NpO2(SeO3) (P21/m): theory against experiment

Volume: calculated: r2SCAN+D3(BJ) 14.79 Å³/atom; rVV10 15.2 Å³/atom; MACE-MPA-0+D3(BJ) (machine-learned potential) 15.26 Å³/atom; r2SCAN+rVV10 14.61 Å³/atom | expt.: 15.07 Å³/atom (296 K, diffraction)